DFT results

In3AsSb2 [Imm2], at 1 GPa / DFT (PBE) / calculated band gap: 0.00 eV
L21 Co2VSi / RPBE / net magnetic moment: 0.75 μB/atom
monoclinic In2Ge2O7, P = 3 GPa / DFT (PBEsol) / volume: 12.8 Å³/atom; vs experiment: In2Ge2O7 (C2/m) at ambient pressure: volume = 12.54 Å³/atom (diffraction)
SnGeSe2 [P4/mmm] / DFT (PBE) / bulk modulus: 53 GPa
Ni4 Pd3 Si1 [Pm] / PET-OMat-S (machine-learned potential) / volume: 12.6 Å³/atom
HfZrO4 [Cmmm], +2.25% shear strain between [100] and [010] / DFT (PBE) (remark: without LO-TO splitting) / highest zone-center phonon frequency: 763 cm-1
ordered YGaAl0.5In0.5N3 [P1] / DFT (PBE) / mean electron effective mass: 0.35 m_e
Cr1 Mn1 O4 [Cmmm] / PET-OMat-S (machine-learned potential) (remark: without LO-TO splitting) / highest zone-center phonon frequency: 672 cm-1